## C$_{4}$LaSr (P2/c)
r²SCAN results
compression modulus: 65 GPa

## ScTiGaAl5 (P4/mmm)
r²SCAN results
compression modulus: 103 GPa

## Al$_{20}$N$_{19}$Sc (P3m1)
r²SCAN results
compression modulus: 189 GPa

## Be$_{3}$Co$_{5}$GeSi (R3m)
r²SCAN results
compression modulus: 232 GPa

## CaNb$_{2}$O$_{4}$ (Pbcm)
r²SCAN results
compression modulus: 167 GPa

## Be$_{7}$N$_{6}$Si (C222)
r²SCAN results
compression modulus: 232 GPa

## NbRuSi (P-62m)
r²SCAN results
compression modulus: 246 GPa

## A15 GaNb$_{3}$
PBEsol results
compression modulus: 180 GPa
expt.: bulk modulus = 198 GPa (powder)

## VMnFeSi (F-43m)
r²SCAN results
compression modulus: 279 GPa

## MgVO2 (R-3m)
r2SCAN+U results
compression modulus: 175 GPa

## Pr3YN4 (I-43m)
r²SCAN results
compression modulus: 147 GPa

## Ba$_{3}$Bi$_{4}$ (Fdd2)
r2SCAN+rVV10 results
compression modulus: 28 GPa

## CaCo2O4 (P21/m)
r²SCAN results
compression modulus: 164 GPa

## Cd$_{3}$Se$_{4}$ (P$\bar{4}$2$_{1}$m)
r2SCAN+D4 results
compression modulus: 42 GPa

## MgSb2 (P21/c)
r2SCAN+rVV10 results
compression modulus: 37 GPa

## LaLu$_{2}$ScTe$_{6}$ (Cmc2$_{1}$)
r²SCAN results
compression modulus: 37 GPa